Computed values

Calculations on C$_{10}$Br$_{22}$ (space group P$\bar{1}$) ((100) biaxial strain, ε = -0.8%) with rVV10 yield a calculated bandgap of 0.0 eV.
With DFT (LDA), we obtain for C$_{16}$H$_{22}$O$_{8}$ (space group P$\bar{1}$) a calculated minimum vertical band gap of 2.561 eV.
With DFT-PBEsol, we obtain for Mn2IrCo2PdGa2 (space group P-4m2) an atomic volume of 13 Å³/atom.
With HSE06+D3, we obtain for C2F6Se (space group P21/m) (at 4.5 GPa) an a-axis length of 5.441 angstrom, a lattice constant b of 7.199 angstrom, a lattice parameter c of 5.531 angstrom, a crystal density of 3.352 g cm⁻³, a mean nearest-neighbour distance of 1.477 angstrom and a shortest bond length from C to its first coordination sphere of 1.333 angstrom.
With PET-MAD-S 1.6 (machine-learned potential), we obtain for ScIr$_{2}$Cd (space group Fm$\bar{3}$m) a Hill-averaged shear modulus G$_{H}$ of 80.01 GPa, a VRH Young's modulus of 208.0 GPa, a single-crystal elastic constant C11 of 241.7 GPa, a single-crystal elastic constant C12 of 139.1 GPa, a single-crystal elastic constant C44 of 107.8 GPa and a ν$_{VRH}$ of 0.300.
With DFT-PBEsol, we obtain for germanium (Ge) (space group P4$_{3}$2$_{1}$2) ((001) biaxial strain, ε = +1%) a strain energy of 1.904 meV atom⁻¹ and a half-trace of the in-plane stress tensor (compression negative) of 1.485 GPa.
Calculations on CaAgTeF (space group P4/nmm) with DFT-PBEsol yield a min. optical phonon freq. at Γ (imag. as negative) of 55.80 1/cm.
Calculations on WRuCu (space group I4mm) with MACE-MPA-0 (machine-learned potential) yield an atomic volume of 14 Å³/atom.
With DFT-r2SCAN, we obtain for Hg$_{2}$SSe (space group Pmmn) a crystal density of 9.454 g cm⁻³, a mean nearest-neighbour distance of 2.761 angstrom, an a-axis length of 3.952 angstrom, a lattice constant b of 5.742 angstrom, a lattice parameter c of 7.929 angstrom and an average Hg-site bond length (6 nearest neighbors) of 2.823 angstrom.
With PET-OMat-S (machine-learned potential), we obtain for wurtzite MgS (space group P63mc) a single-crystal elastic constant C44 of 18.28 GPa, a ν$_{VRH}$ of 0.354, a longitudinal wave velocity of the polycrystalline aggregate of 6.226 km/s, a S-wave velocity of the polycrystalline material of 2.958 km/s and an elastic Debye temperature θ$_{D}$ of 347.9 K.
Calculations on Rb$_{2}$MgBr$_{2}$Cl$_{2}$ (space group I4/mmm) with DFT-HSE06 yield a crystal density of 3.221 g cm⁻³, a mean nearest-neighbour distance of 2.842 angstrom, an a-axis length of 5.059 angstrom, a lattice parameter c of 17.16 angstrom and an average Rb-site bond length (9 nearest neighbors) of 3.530 angstrom.
Calculations on ZrTi$_{3}$Te$_{8}$ (space group R$\bar{3}$m) with r²SCAN+rVV10 (remark: doubtful) yield an electronic density of states near the Fermi level (within about 0.4 eV) of 0.389 states/eV per atom.
With DFT-r2SCAN, we obtain for Ta$_{2}$PdS$_{6}$ (space group C2/m) an electronic density of states near the Fermi level (within about 0.2 eV) of 0.090 states/eV per atom.
Calculations on Co3RuNi4Si4 (space group P-1) with DFT-HSE06 yield an electronic density of states near the Fermi level (within about 0.4 eV) of 0.494 states/eV per atom.
Calculations on FePd$_{5}$ (space group R32) with DFT-PBEsol yield a magnetic moment of 0.8 Bohr magnetons per atom.
With DFT (LDA), we obtain for NaHTe (space group P2$_{1}$/m) an enthalpy of formation of -0.4 eV atom⁻¹.
With r²SCAN+SOC, we obtain for Nb$_{2}$CSb MAX phase an electronic density of states near the Fermi level (within about 0.2 eV) of 0.504 states/eV per atom.
Calculations on Co$_{2}$PtAl$_{4}$ (space group R$\bar{3}$m) with DFT-r2SCAN yield an electronic density of states near the Fermi level (within about 0.2 eV) of 0.372 states/eV per atom, a Hill-averaged shear modulus G$_{H}$ of 101.5 GPa, a VRH Young's modulus of 252.9 GPa, a single-crystal elastic constant C11 of 316.6 GPa, a single-crystal elastic constant C12 of 101.0 GPa and a single-crystal elastic constant C13 of 93.29 GPa.
Calculations on CdBe$_{2}$S$_{2}$Se (space group R3m) with DFT-PBEsol yield a calculated bandgap of 1.0 eV.
With DFT-r2SCAN, we obtain for Rb$_{2}$CaBr$_{2}$I$_{2}$ (space group I4/mmm) (remark: doubtful) a hole effective mass (harmonic mean over directions) of 1.749 m_e.
With MVS, we obtain for TiTaRe$_{3}$ (space group Fmm2) a calculated bandgap of 0.0 eV.
With DFT-PBEsol, we obtain for CaRh$_{2}$O$_{6}$ (space group P$\bar{3}$1m) (remark: doubtful) an enthalpy of formation of -1.2 eV atom⁻¹.
Calculations on CoRu$_{5}$Sn$_{6}$ (space group C2/m) ((001) biaxial strain, ε = +1.2%) with DFT-r2SCAN (remark: doubtful) yield a strain energy of 3.704 meV atom⁻¹ and a half-trace of the in-plane stress tensor (compression negative) of 2.417 GPa.
Calculations on In$_{3}$GaAl$_{2}$PN$_{5}$ (space group Cm) with PET-MAD-S 1.6 (machine-learned potential) (remark: without LO-TO splitting) yield a highest optical phonon frequency at Γ of 677 1/cm.
Calculations on Be3Hg3SeTe5 (space group P3m1) (+1% uniaxial strain along [0001]) with DFT-r2SCAN yield a mean strain normal to the load axis of -0.307 %.
Experiment gives Ni3Al (Pm-3m) a bulk modulus of 173.9 GPa (single crystal). With DFT-PBEsol, we obtain for trinickel aluminide (Ni$_{3}$Al) (space group Cmmm) a bulk modulus of 202 GPa.
Calculations on Ag$_{3}$NbO$_{4}$ (space group I$\bar{4}$2m) with MACE-MPA-0+D3(BJ) (machine-learned potential) yield an atomic volume of 17 Å³/atom.
Calculations on BeZnSeTe (space group Pmm2) with GW (G0W0 from HSE06) yield a calculated bandgap of 2.8 eV.
With DFT-HSE06, we obtain for TiWMoCo (space group Imm2) an atomic volume of 15 Å³/atom.
Calculations on Ge$_{3}$Si$_{2}$C (space group Cm) (under an applied pressure of 12 GPa) with DFT-r2SCAN yield an electronic density of states near the Fermi level (within about 0.2 eV) of 0.073 states/eV per atom.
Calculations on Mg$_{3}$CdPbSeTe$_{4}$ (space group Cm) with DFT-r2SCAN yield a min. optical phonon freq. at Γ (imag. as negative) of 26.02 1/cm, an average ε$_{∞}$ of 5.951 and a mean long-wavelength refractive index of 2.439.
Calculations on UAuGa (space group P6$_{3}$/mmc) with DFT-PBEsol yield a calculated bandgap of 0.0 eV.